Calculated properties

crystal; symmetry; system; method; remark; result; measured
Fr2AgAu5S4; P-1; -; r²SCAN; -; compression modulus 12 GPa; -
L10 MnPd; -; +0.5% biaxial strain in the (001) plane; PET-OMat-S (machine-learned potential); doubtful: it relaxed to a cell whose proportions differ from the given one's by over 8%; cell volume per atom 15 A^3/atom; unstrained MnPd (P4/mmm): volume 14.84 Å³/atom (diffraction)
NiCu2In; P4/mmm; on the lattice of NiCu2Al; r²SCAN; -; net magnetic moment μ 0.0 Bohr magnetons per atom; -
Au3Ag; Pmm2, orthorhombic; at 4.5 GPa; PBEsol; -; lowest q = 0 optical phonon frequency ν_opt (minus sign if imaginary) 50.76 cm-1; -
Sr2Se3; I4_1md, tetragonal; -; PBEsol; -; compression modulus 39 GPa; -
Rb3RhF6; R-3, rhombohedral; -; PET-MAD-S 1.6 (machine-learned potential); -; cell volume per atom 19 A^3/atom; -
Cs4SSe; R-3m, rhombohedral; -; HLE17; -; calculated minimum direct band gap 3.154 eV; -
Mg2NiAl3; P63/mmc; -; optB86b-vdW; -; heat of formation -0.2 eV per atom; -
CsIF6; R-3m, rhombohedral; -; SevenNet-0 (machine-learned potential); -; cell volume per atom 24 A^3/atom; -
Cu8Ge; I4/mmm; -; PBEsol; -; compression modulus 160 GPa; -
Cu2CdSiS4; I-42m; -; r²SCAN; -; heat of formation -0.7 eV per atom; -
MgGa2Te4; I-4, tetragonal; -; SevenNet-0 (machine-learned potential); -; cell volume per atom 33 A^3/atom; -